{"compound": "cristobalite-type BPO4", "space_group": "I-4", "method": "HSEsol", "computed least direct gap [eV]": 9.70}
{"compound": "La2Zr2O7", "space_group": "Fd-3m", "method": "BLYP", "lattice constant a [Å]": 10.973, "expt.": "a = 10.793 Å (298 K)"}
{"compound": "strontium thiogallate", "space_group": "No. 70", "system": "with r2SCAN cell and atomic positions", "method": "DFT-HSE06", "computed least direct gap [eV]": 4.01}
{"compound": "rock-salt potassium bromide", "method": "DFT-r2SCAN", "remark": "of the electrons alone, at long wavelengths", "refractive index": 1.56, "birefringence": 0.000, "expt.": "refractive index 1.53"}
{"compound": "monoclinic double perovskite Sr₂YbNbO₆", "method": "r2SCAN+rVV10", "formation energy [eV/atom]": -3.4}
{"compound": "CsHoZnTe3", "space_group": "Cmcm", "method": "BEEF-vdW", "formation energy [eV/atom]": -1.1}
{"compound": "terbium indate", "space_group": "No. 185", "method": "DFT-HSE06", "volume [Å³/atom]": 14, "expt.": "volume 14.14 Å³/atom (273 K, diffraction)"}
{"compound": "cubic perovskite cesium lead chloride", "method": "B3LYP", "volume [Å³/atom]": 39, "expt.": "volume 35.22 Å³/atom (diffraction)"}
{"compound": "half-Heusler TiNiSb", "method": "vdW-DF2", "volume [Å³/atom]": 19, "expt.": "volume 16.92 Å³/atom (diffraction)"}
{"compound": "Na₇Co₂O₆", "space_group": "No. 15", "method": "DFT-PBE", "remark": "in its own antiferromagnetic order", "magnetic moment [μB/atom]": 0.0}
{"compound": "monoclinic cadmium metasilicate", "method": "SCAN", "volume [Å³/atom]": 13, "expt.": "volume 12.62 Å³/atom (293 K, diffraction)"}
{"compound": "beta-cadmium diphosphide", "space_group": "No. 96", "method": "HSE06+D3", "lattice constant a [Å]": 5.234, "lattice constant c [Å]": 19.645, "expt.": "a = 5.28, c = 19.7 Å (tetragonal)"}
{"compound": "tetragonal cesium superoxide", "method": "HSEsol", "computed least direct gap [eV]": 2.39}
{"compound": "rock-salt lanthanum monosulfide", "method": "optB86b-vdW", "TO phonon at Γ [cm⁻¹]": 265}
{"compound": "yttrium orthoaluminate", "space_group": "No. 62", "method": "DFT (LDA)", "lattice constant a [Å]": 5.276, "lattice constant b [Å]": 7.292, "lattice constant c [Å]": 5.116, "expt.": "a = 5.329, b = 7.37, c = 5.178 Å (single crystal, single-crystal X-ray diffraction, on the paper's own axes)"}
{"compound": "manganosite (manganese(II) oxide)", "method": "r2SCAN+U", "spin moment of Mn [μB]": 4.25, "expt.": "ordered moment 5 μB (for Mn, neutron diffraction)"}
{"compound": "Sr₃Cr₂O₈", "space_group": "No. 166", "method": "DFT-r2SCAN", "magnetic moment [μB/atom]": 0.2, "expt.": "Sr3Cr2O8 (monoclinic, orbitally ordered, C2/c): saturation moment per atom 0.1515 μB (single crystal, in a saturating field, 1.5 K, pulsed high-field magnetisation)"}
{"compound": "AlB2-type tantalum diboride", "method": "PBE0", "volume [Å³/atom]": 9, "expt.": "volume 8.90 Å³/atom (diffraction)"}
{"compound": "orthorhombic samarium aluminate", "method": "vdW-DF3-opt2", "bulk modulus [GPa]": 191, "expt.": "bulk modulus 198 GPa (perovskite, isotropic aggregate)"}
{"compound": "La3Ni", "space_group": "Pnma", "method": "HSEsol", "formation energy [eV/atom]": -0.2, "expt.": "formation enthalpy -52.1 kJ/mol"}
{"compound": "Zr5Sn3", "space_group": "P63/mcm", "method": "DFT-HSE06", "lattice constant a [Å]": 8.490, "lattice constant c [Å]": 5.772, "expt.": "a = 8.461 Å (Mn5Si3 type)"}
{"compound": "Bi₁₂GeO₂₀", "space_group": "No. 197", "method": "revPBE+D3", "electronic permittivity": 6.38}
{"compound": "LaPt", "space_group": "No. 63", "method": "DFT-PBE", "lattice constant a [Å]": 4.000, "lattice constant b [Å]": 11.167, "lattice constant c [Å]": 4.578, "expt.": "a = 3.974, b = 11.037, c = 4.558 Å (on the paper's own axes)"}
{"compound": "ilmenite sodium bismuthate", "method": "r2SCAN+D4", "volume [Å³/atom]": 14, "expt.": "volume 14.30 Å³/atom (diffraction)"}
{"compound": "CoFe2O4", "space_group": "Imma", "method": "BEEF-vdW", "volume [Å³/atom]": 11}
{"compound": "hercynite (iron aluminate)", "method": "rev-vdW-DF2", "lattice constant a [Å]": 8.171, "expt.": "a = 8.12 Å (H1_1 (spinel type), diffraction)"}
{"compound": "cesium tetrachlorocuprate", "space_group": "No. 62", "method": "PBE+D3", "volume [Å³/atom]": 33, "expt.": "volume 32.86 Å³/atom (diffraction)"}
{"compound": "alpha-alumina", "method": "revPBE", "isotropic shear modulus [GPa]": 140, "isotropic Young's modulus [GPa]": 347, "isotropic Poisson's ratio": 0.238, "elastic constant C11 [GPa]": 433, "elastic constant C12 [GPa]": 144, "elastic constant C13 [GPa]": 99.9, "expt.": "shear modulus 160 GPa (ceramic, density 3.9 g/cm3), Young's modulus 390 GPa (99.5% Al2O3 ceramic), Poisson's ratio 0.22 (α), C11 490.2 GPa (corundum, single crystal, 298 K), C12 158 GPa (sapphire, single crystal), C13 116 GPa (trigonal (rhombohedral), single crystal)"}
{"compound": "K₃Nb₂AsSe₁₁", "space_group": "No. 9", "method": "DFT-HSE06", "formation energy [eV/atom]": -0.8}
{"compound": "strontium nitrate", "space_group": "No. 205", "method": "r2SCAN+D3", "electronic permittivity": 2.50, "expt.": "electronic permittivity 2.46"}
{"compound": "ε-Cu₃Sn", "space_group": "No. 63", "method": "optB86b-vdW", "lattice constant a [Å]": 5.520, "lattice constant b [Å]": 48.268, "lattice constant c [Å]": 4.282, "expt.": "a = 5.521, b = 47.781, c = 4.334 Å (293 K, diffraction, on the paper's own axes)"}
{"compound": "rock-salt silver fluoride", "space_group": "No. 225", "method": "HSEsol", "formation energy [eV/atom]": -1.0, "expt.": "formation enthalpy -202.9 kJ/mol (298 K)"}